Calculations on W2Mo2SSe7 (P3m1) (-1.6% biaxial strain in the (0001) plane) with PBE+D3(BJ) yield an average volume per atom of 19.0 A^3/atom.

With PBE, we obtain for monoclinic Cr$_3$Se$_4$ (C2/m, monoclinic) an average volume per atom of 20.0 A^3/atom.

With vdW-DF-C09, we obtain for marcasite-type RuSb$_2$ (+2.4% biaxial strain in the (001) plane) an average volume per atom of 22.4 A^3/atom. In experiments on unstrained RuSb2 (Pnnm), the volume is 21.05 Å³/atom (diffraction).

Calculations on Fe2PtNi5 (Pmmm) (-1% biaxial strain in the (001) plane) with PET-OMat-S (machine-learned potential) yield an average volume per atom of 11.6 A^3/atom.

With Stillinger-Weber (force field), we obtain for monoclinic ordered Cd$_{0.75}$Zn$_{0.25}$Se (Cm, monoclinic) (+1% biaxial strain in the (010) plane) an average volume per atom of 26.7 A^3/atom.

Calculations on ScPO4 (I-4) with MACE-MPA-0 (machine-learned potential) yield an average volume per atom of 21.1 A^3/atom. In experiments on ScPO4 (I41/amd), the volume is 10.50 Å³/atom (diffraction).

With PET-MAD-S 1.6 (machine-learned potential), we obtain for baddeleyite-type HfO$_2$ (at 9 GPa) an average volume per atom of 11.0 A^3/atom. When HfO2 (P21/c) at ambient pressure is measured, the volume is 11.53 Å³/atom (diffraction).

Calculations on Fe3Co10Pt (P3m1) (+1% biaxial strain in the (0001) plane) with PBEsol yield an average volume per atom of 11.2 A^3/atom.

With SevenNet-l3i5 (machine-learned potential), we obtain for tetragonal HfVCN (P4/mmm, tetragonal) an average volume per atom of 10.9 A^3/atom.

Calculations on KLi2AuO2 (I4mm) (+0.5% uniaxial strain along [110]) with SevenNet-0 (machine-learned potential) yield an average volume per atom of 15.2 A^3/atom.

Calculations on olivine-type CoLiPO$_4$ (+3% uniaxial strain along [010]) with PBE yield an average volume per atom of 10.3 A^3/atom. Measurements on unstrained CoLiPO4 (Pnma) find a volume of 10.16 Å³/atom (298 K, diffraction).

Calculations on Ge2N2O (Cmc21) with PBEsol yield an average volume per atom of 14.0 A^3/atom. Experiment gives Ge2N2O (Cmc21) a volume of 13.68 Å³/atom (diffraction).